Computed values

When SbInSe2Te in R3m is calculated with SevenNet-0+D3(BJ) (machine-learned potential), the formation enthalpy is -0.33 eV atom⁻¹. When InAuEu in Pnma is calculated with PBE+U, the formation enthalpy is -0.66 eV atom⁻¹. We ran DFT (PBEsol) on Zn4SnS3Se2 in R3m and found that its formation enthalpy is -0.60 eV atom⁻¹. We ran revTPSS on B3NSb2 in P3m1 (remark: doubtful: it includes the strain energy of another functional's geometry) and found that its formation enthalpy is 0.78 eV atom⁻¹. We ran DFT (r2SCAN) on D023 zirconium trialuminide and found that its formation enthalpy is -0.53 eV atom⁻¹. Measurements on ZrAl3 (I4/mmm) find a formation enthalpy of -206 kJ/mol, or -0.535 eV per atom (at 298 K, by solution calorimetry). We ran PET-OMAD-S (machine-learned potential) on Sn4Ge3Si3 in Imm2 and found that its formation enthalpy is 0.10 eV atom⁻¹. We ran DFT (PBEsol) on wurtzite SiGe and found that its formation enthalpy is 0.03 eV atom⁻¹. We ran MACE-MPA-0 (machine-learned potential) on YC6 in P63/mmc and found that its formation enthalpy is -0.07 eV atom⁻¹. We ran rev-vdW-DF2 on SnReS2Te2 in P3m1 and found that its formation enthalpy is -0.08 eV atom⁻¹. When bismuth monoselenide in F-43m is calculated with PET-OMAD-S (machine-learned potential) (remark: doubtful: it includes the strain energy of another functional's geometry), the formation enthalpy is 0.16 eV atom⁻¹. In the lab, BiSe (P-3m1) shows a formation enthalpy of -48.1 kJ/mol (298.15 K, direct synthesis calorimetry). When zinc germanium arsenide in R3m is calculated with PBE+D3(BJ), the formation enthalpy is -0.06 eV atom⁻¹. In the lab, ZnGeAs2 (I-42d) shows a formation enthalpy of -0.19 eV/atom. We ran DFT (PBE) on Hf2SnSiO8 in Imm2 (remark: doubtful: it includes the strain energy of another functional's geometry) and found that its formation enthalpy is -2.64 eV atom⁻¹.